LiSrAl3N4 [P-1] by HSE06 => unit cell dimension a 5.827 Å, cell length b 7.462 Å, unit cell dimension c 9.898 Å
α-WC by HSE06+D3 => isotropic shear modulus 339 GPa, polycrystalline elastic modulus E 812 GPa, orientation-averaged Poisson's ratio 0.199, C11 825 GPa, C12 272 GPa, C13 186 GPa [experimental value: shear modulus = 265 GPa, Young's modulus = 690 GPa (297 K, approximate), Poisson's ratio = 0.21 (ceramic, typical value), C11 = 720 GPa (single crystal, ultrasonic pulse-echo), C12 = 254 GPa (single crystal), C13 = 267 GPa (single crystal)]
L12 ScAl3 by PBE0 => isotropic shear modulus 80.7 GPa, polycrystalline elastic modulus E 188 GPa, orientation-averaged Poisson's ratio 0.168, C11 203 GPa, C12 40.1 GPa, C13 40.1 GPa [experimental value: shear modulus = 68 GPa (L1_2, 298 K), Young's modulus = 166 GPa (L1_2, 298 K), Poisson's ratio = 0.201]
cubic CsPbCl3 [Pm-3m] by optB88-vdW => cell volume per atom 36.3 Å^3/atom [experimental value: volume = 35.22 Å³/atom (diffraction)]
Zn2MoO4(TeO3) [No. 4] by revPBE+D3 (remark: D3 may have made this false) => computed bandgap 3.37 eV
WCl4 [No. 12] by HSE06+D3 => W spin moment 0.00 Bohr magnetons
olivine-type BeAl2O4 by PBEsol => isotropic shear modulus 152 GPa, polycrystalline elastic modulus E 371 GPa, orientation-averaged Poisson's ratio 0.223, C11 416 GPa, C12 121 GPa, C13 107 GPa [experimental value: shear modulus = 158.58 GPa (olivine, 298 K, Hill average from single-crystal constants, ultrasonic pulse), Young's modulus = 446 GPa, Poisson's ratio = 0.3]
CsSc(SeO3)2 [No. 62] by RPBE (remark: it relaxed far from the starting structure) => formation energy from the elements -1.61 eV per atom
SrCd2Sb2 [No. 164] by HSE06 => unit cell dimension a 4.745 Å, unit cell dimension c 7.857 Å [experimental value: a = 4.709, c = 7.822 Å (diffraction)]
D03 Fe3Si by rev-vdW-DF2 => unit cell dimension a 5.571 Å [experimental value: a = 5.608 Å (α1, DO3 type)]
hexagonal MgB2 by r2SCAN => formation energy from the elements -0.18 eV per atom [experimental value: formation enthalpy = -13.3 kcal/mol (298 K)]
BaMn2As2 [I4/mmm] by LAK => Mn spin moment 4.08 Bohr magnetons [experimental value: ordered moment = 3.88 μB (tetragonal ThCr2Si2-type, for Mn, 10 K, neutron powder diffraction)]